{"formula": "Lu₂CuO₄", "sg": "No. 139", "xc": "DFT-PBEsol", "mass per unit volume [g/cm³]": 9.785, "mean distance to the closest neighbouring atom [Å]": 2.063, "length of lattice vector a [Å]": 3.783, "c lattice constant [Å]": 11.32, "mean distance d_avg of the 4 nearest atoms from the Lu site [Å]": 2.192}
{"formula": "ZrTi₂Ta₆", "sg": "No. 12", "xc": "PET-OMat-S (machine-learned potential)", "bulk modulus B [GPa]": 144}
{"formula": "PbCu₂TiS₄", "sg": "No. 23", "case": "at 3 GPa", "xc": "GW (G₀W₀@r²SCAN)", "theoretical smallest direct gap [eV]": 0.901}
{"formula": "FeCu2", "sg": "Fmmm", "case": "+1.5% biaxial strain in the (001) plane, other dimensions held", "xc": "DFT-r2SCAN", "remark": "not the ground state", "D(E) averaged from about 0.4 eV below to about 0.4 eV above E_F [states/eV per atom]": 0.795, "largest atomic spin magnetic moment [μB]": 2.826}
{"formula": "Zn2TiO4", "sg": "P4122", "xc": "rigid-ion Morse (force field)", "volume [Å³/atom]": 11, "observed": "volume = 10.81 Å³/atom (diffraction)"}
{"formula": "C₁₂H₈AgN₅O₃", "sg": "No. 5", "xc": "rVV10", "remark": "without LO-TO splitting", "highest Γ-point phonon frequency [cm^-1]": 3142}
{"formula": "Ti2NbCo8Al", "sg": "Fmmm", "case": "+1% biaxial strain in the (001) plane", "xc": "DFT-PBEsol", "volume [Å³/atom]": 12}
{"formula": "RuAgF6", "sg": "P-31c", "case": "at 5 GPa", "xc": "GW (G₀W₀@HSE06)", "theoretical energy band gap [eV]": 3.4}